First-principles data

Q: What does r²SCAN+D3(BJ) give for SnTeS4 (space group P2/m)?
A: The volume is 23.9 Å3/atom.

Task: estimate the r2SCAN meta-GGA result for γ-lithium iron(III) oxide (space group I41/amd, No. 141).
Answer: volume 8.9 Å3/atom

Q: What does r2SCAN meta-GGA give for Ta3Ru4Al (space group R-3m)?
A: The volume is 15.1 Å3/atom.

Task: estimate the MACE-MPA-0 (machine-learned potential) result for MgHg2Hf3Ti3Ag3 (space group Cmm2, No. 35).
Answer: volume 19.6 Å3/atom

Task: estimate the DFT (PBEsol) result for Ba3RuPd4Au4 (space group P2, No. 3).
Answer: volume 20.6 Å3/atom

Task: estimate the r2SCAN meta-GGA result for La3FeC3 (space group Cmcm, No. 63) (remark: doubtful).
Answer: volume 18.6 Å3/atom

Task: estimate the r2SCAN meta-GGA result for Sr5SSe4 (space group I4/mmm, No. 139).
Answer: volume 30.3 Å3/atom

Q: What does rev-vdW-DF2 give for As3PSe6 (space group Cm, No. 8)?
A: The volume is 23.6 Å3/atom.

Task: estimate the HSE06+D3 result for SnPt2S2Se4 (space group C2/m, No. 12).
Answer: volume 22.2 Å3/atom

Q: What does DFT (PBEsol) give for wurtz-stannite Ag2CdGeS4?
A: The volume is 22.3 Å3/atom.

Task: estimate the SevenNet-l3i5+D3(BJ) (machine-learned potential) result for Sb3AsS6 (space group P21/m).
Answer: volume 23.5 Å3/atom

Task: estimate the HSE06 hybrid DFT result for Nb3Pd2Al3 (space group P-62m, No. 189).
Answer: volume 16.7 Å3/atom

Q: What does DFT (PBEsol) give for Cu2HgGeS2Te2 (space group Fmm2, No. 42)?
A: The volume is 23.5 Å3/atom.

Task: estimate the BLYP+D3(BJ) result for AgBO2 (silver metaborate) (space group C2/c, No. 15).
Answer: volume 12.3 Å3/atom

Q: What does PET-OMat-S (machine-learned potential) give for ZrCuSiP (space group P4/nmm, No. 129)?
A: The volume is 15.3 Å3/atom.

Q: What does SevenNet-l3i5 (machine-learned potential) give for ScMnRh2 (space group Fm-3m)?
A: The volume is 15.5 Å3/atom.

Task: estimate the DFT (PBEsol) result for C14 Laves phase UNi2.
Answer: volume 13.7 Å3/atom
Experimentally, it has a volume of 14.69 Å³/atom (diffraction).

Task: estimate the r²SCAN+rVV10 result for LaTa2Fe3 (space group P4/mmm, No. 123).
Answer: volume 15.9 Å3/atom

Task: estimate the MACE-MPA-0 (machine-learned potential) result for MnReAu2Ga4 (space group C2/m, No. 12).
Answer: volume 16.3 Å3/atom

Q: What does PET-OMat-S (machine-learned potential) give for MgIn2S2Te2 (space group C2, No. 5)?
A: The volume is 31.6 Å3/atom.

Q: What does r2SCAN meta-GGA give for LaY2Ga3N6 (space group C2)?
A: The volume is 14.3 Å3/atom.

Task: estimate the DFT (PBEsol) result for CoCu8 (space group I4/mmm, No. 139).
Answer: volume 11.2 Å3/atom

Q: What does MEAM (force field) give for PdCu5 (space group Cmmm)?
A: The volume is 11.9 Å3/atom.

Task: estimate the r2SCAN meta-GGA result for MgCd4Te5 (space group R3m, No. 160).
Answer: volume 35.0 Å3/atom

Task: estimate the PET-OMat-S (machine-learned potential) result for Mg3Y3CuZn2 (space group P-62m, No. 189).
Answer: volume 22.3 Å3/atom

Task: estimate the r2SCAN meta-GGA result for MgPo (space group F-43m).
Answer: volume 36.9 Å3/atom

Task: estimate the EAM (force field) result for Ta8Au (space group C2/m, No. 12).
Answer: volume 18.2 Å3/atom

Q: What does DFT-LDA give for MgSnGeO3 (space group Cm, No. 8)?
A: The volume is 15.2 Å3/atom.

Task: estimate the HSE06+D3 result for Bi2S2Te (space group R3m).
Answer: volume 28.8 Å3/atom

Q: What does DFT-LDA give for L10 TaIr?
A: The volume is 15.3 Å3/atom.
In the lab, TaIr (Pmma) shows a volume of 15.47 Å³/atom (diffraction).

Task: estimate the SOGGA result for Nb2NiPtSi4 (space group P-4m2, No. 115).
Answer: volume 14.1 Å3/atom

Q: What does r2SCAN meta-GGA give for AlGaNb2O8 (space group Cm)?
A: The volume is 12.1 Å3/atom.